formula	symmetry	case	functional	remark	result	experimental value
pyrite-type RuS2	Pa-3	-	PBE	-	calculated least direct gap 0.82 eV	smallest direct gap 1.85 eV
Cu2O(SO4)	C2/m	-	r²SCAN+U	-	energy of formation -1.2 eV/atom	formation enthalpy -917 kJ/mol (powder, 298.15 K, HCl solution calorimetry)
Rb2ZrF6 (rubidium zirconium fluoride)	P-3m1	-	r²SCAN	-	volume 17 Å³/atom	volume 17.60 Å³/atom (diffraction)
AlB2-type ZrB2	-	-	vdW-DF2	-	bulk modulus 217 GPa	bulk modulus 240.1 GPa (single crystal, 300 K, rectangular parallelepiped resonance)
monoclinic TlGaSe2	-	-	LDA	-	lattice constant a 10.596 Å; lattice constant b 10.595 Å; lattice constant c 15.142 Å; cell angle β 98.88 degrees	a = 10.772, b = 10.771, c = 15.636 Å (monoclinic layered, literature crystal structure, on the paper's own axes)
Pd-In compound Pd2In3	P-3m1	-	LDA	-	volume 19 Å³/atom	-
Cs2AgSbCl6 double perovskite	-	using the r2SCAN-rVV10 relaxed structure	r²SCAN0	-	calculated band gap 3.0 eV	-
columbite CaNb2O6	-	-	revPBE+D3	-	static permittivity 20	static permittivity 22.8 (298 K, component 11, at 5-500 kHz)
Ba	Im-3m	-	B3LYP	-	bulk modulus 9 GPa	bulk modulus 9.3 GPa (quoted experiment)
orthorhombic Ru2Si3	-	-	BEEF-vdW	-	energy of formation -0.6 eV/atom	-
rock-salt BaSe	-	-	PBE+D3	-	lattice constant a 6.578 Å	a = 6.633 Å (cubic)
scheelite-type PbMoO4	-	-	revPBE+D3	D3 may have made this false	elastic constant C33 64.9 GPa; elastic constant C44 25.5 GPa; elastic constant C66 24.9 GPa	C33 95.2 GPa (experiment of Gabrielyan 1975), C44 26.4 GPa (wulfenite, single crystal, 298 K), C66 33.7 GPa (experiment of Coquin 1971)
beta-MnS	-	-	LDA	without LO-TO splitting	top optical phonon 464 cm-1	MnS (rock salt, Fm-3m): highest zone-centre phonon 185 cm⁻¹ (infrared reflectance)
otavite (CdCO3)	-	-	rVV10	-	isotropic shear modulus 33.9 GPa; isotropic Young's modulus 91.3 GPa; isotropic Poisson's ratio 0.346; elastic constant C11 181 GPa; elastic constant C12 93.7 GPa; elastic constant C13 75.7 GPa	-
rutile-type OsO2	-	-	PBE0	-	spin moment of Os 0.89 μB	-
rock-salt LuN	-	-	BEEF-vdW	-	volume 14 Å³/atom	volume 13.53 Å³/atom (diffraction)